Computed values

We ran HISS on VRe2 intermetallic (I4/mmm) (remark: without LO-TO splitting) and found that its highest optical phonon frequency at Γ is 343 cm⁻¹.
We ran LDA on the potassium calcium chloride K2CaCl4 (C2/m) (-1% biaxial strain parallel to (010)) and found that its E(ε) − E(0) is 0.835 meV per atom and its average of the two in-plane principal stresses (tension taken as positive) is -0.436 GPa.
When YCuSe2 (C2/m) is calculated with PBEsol (remark: doubtful), the ε(0) is 16.
When the niobium ruthenium germanide NbRuGe (P-6m2) is calculated with PBEsol, the elastic Debye temperature θD is 416.9 K.
When NbCu2 intermetallic (I4/mmm) is calculated with r2SCAN, the density of states within about 0.2 eV of the Fermi energy is 0.764 states/eV per atom.
When Ca5MgGe2O2 (Imm2) is calculated with rev-vdW-DF2 (remark: doubtful: it includes the strain energy of another functional's geometry), the E_mix (ref. Ca3GeO and Mg3GeO, both Imma) is 8.703 meV per atom.
When CsLuSSe (R3m) is calculated with DD-RSH-CAM, the calculated Eg is 3.3 eV.
We ran HISS on the indium gallium aluminum nitride InGa3AlN5 (R3m) and found that its calculated Eg is 2.9 eV.
When the indium zinc zirconium nitride In2ZnZrN4 (Pm) is calculated with MACE-MPA-0 (machine-learned potential), the formation energy from the elements is -0.3 eV atom⁻¹.
When the indium tin telluride InSnTe3 (P-31m) is calculated with LDA, the density of states within about 0.4 eV of the Fermi energy is 0.215 states/eV per atom.
When AuS2Br (C2221) is calculated with BEEF-vdW (remark: without LO-TO splitting), the highest optical phonon frequency at Γ is 617 cm⁻¹.
When the lanthanum selenide La2Se3 (C2/c) is calculated with r2SCAN, the average distance from the La site to its 6 nearest neighbors is 3.024 Å.
We ran PBEsol on Al5P2AsSb2 (R3m) (remark: doubtful: the gap is so narrow that the bands may be inverted) and found that its hole effective mass (harmonic mean over directions) is 0.274 m_0.
We ran PBEsol on In2Ga2SbAs3 (Cm) and found that its formation energy from the elements is -0.2 eV atom⁻¹.
When the silver cadmium aluminum telluride AgCd2AlTe4 (I-42m) (at 1.5 GPa) is calculated with r2SCAN, the lowest Γ-point phonon frequency excluding acoustic modes (imaginary reported as negative) is 29.20 cm⁻¹, the mean clamped-ion dielectric constant is 7.517 and the long-wavelength index of refraction (isotropic average) is 2.742.
When NbNi2 intermetallic (Cmcm) is calculated with PBEsol, the intrinsic resistivity at 300 K is 24 μΩ-cm.
When MgCuZnCdSe4 (I-4) is calculated with PBEsol, the density of states within about 0.2 eV of the Fermi energy is 0.637 states/eV per atom.
We ran r2SCAN on the tin lead oxide SnPb3O8 (Pm) and found that its highest zone-center phonon frequency of the computed cell is 597.6 cm⁻¹ and its E_mix (ref. PbO2 and SnO2, both Pnma) is 10.92 meV per atom.
When In5GaN6 (P31m) is calculated with evGW@r2SCAN, the calculated minimum direct band gap is 0.385 eV.
When ScHf3Zr2 intermetallic (P-62m) is calculated with rev-vdW-DF2, the volume is 23 Å^3/atom.
We ran TM on SrGa2B2N (I4/mmm) and found that its density of states within about 0.2 eV of the Fermi energy is 0.205 states/eV per atom.
When CoGe2 (Cmce) (+1.5% biaxial strain in the (001) plane, other dimensions held) is calculated with PET-OMat-S (machine-learned potential) (remark: without LO-TO splitting), the highest optical phonon frequency at Γ is 258 cm⁻¹.
We ran r2SCAN+D3(BJ) on the zirconium telluride ZrTe2 (R-3m) (+0.5% biaxial strain parallel to (0001)) and found that its lowest Γ-point phonon frequency excluding acoustic modes (imaginary reported as negative) is 102.1 cm⁻¹.
We ran PBEsol on the lanthanum yttrium gallium germanide LaYGa2Ge2 (P-3m1) (remark: doubtful: the cell's symmetry or starting geometry may have kept it from a lower structure) and found that its crystal density is 6.688 g/cm³, its average nearest-neighbor distance is 2.685 Å, its unit-cell edge length a is 4.221 Å, its c-axis length is 8.245 Å and its average distance from the Ge site to its 3 nearest neighbors is 2.438 Å.
We ran PBEsol on the magnesium zinc sulfide Mg3ZnS4 (R-3m) and found that its lowest Γ-point phonon frequency excluding acoustic modes (imaginary reported as negative) is 85.49 cm⁻¹.
We ran HSE06 on SiGe3O8 (P1) and found that its calculated Eg is 6.1 eV.
When In2Ga3BP6 (Pmm2) is calculated with r2SCAN, the calculated minimum direct band gap is 0.642 eV.
When the barium radium palladium oxide Ba3RaPd2O6 (C2) is calculated with r2SCAN, the highest zone-center phonon frequency of the computed cell is 617.0 cm⁻¹.
When cadmoselite (CdSe) is calculated with SCAN0, the calculated Eg is 2.4 eV. In experiments on it, the band gap is 1.74 eV (hexagonal).
We ran PET-OMAD-S (machine-learned potential) on zinc-blende BeTe (under biaxial strain of +2.4% in the (110) plane, other dimensions fixed) and found that its E(ε) − E(0) is 11.13 meV per atom and its average of the two in-plane principal stresses (tension taken as positive) is 3.185 GPa.
When the rubidium indium tungsten oxide RbInW2O8 (P-3m1) is calculated with r2SCAN, the unit-cell edge length a is 5.875 Å, the c-axis length is 7.580 Å, the crystal density is 5.102 g/cm³ and the average nearest-neighbor distance is 1.902 Å. Experiment gives it a = 5.84, c = 7.598 Å (diffraction).
When BaSr4N2Te2 (C2/m) is calculated with PBEsol+D3 (remark: doubtful: it relaxed to a cell whose proportions differ from the given one's by over 8%), the lowest Γ-point phonon frequency excluding acoustic modes (imaginary reported as negative) is 48.79 cm⁻¹.